MACE-MPA-0 (machine-learned potential) predicts that monoclinic KGeTaO5 (space group C2/c, no. 15) has an atomic volume of 14 Å^3/atom. Experimentally, KGeTaO5 (Pna21) has a volume of 15.31 Å³/atom (diffraction).
rVV10 gives H3SBr (space group R3m) an atomic volume of 15 Å^3/atom.